Experimentally, TiC (Fm-3m) has a volume of 10.13 Å³/atom (diffraction).
Task: estimate the DFT (PBEsol) result for rock-salt TiC (Fm-3m).
Answer: volume 9.9 Å³ per atom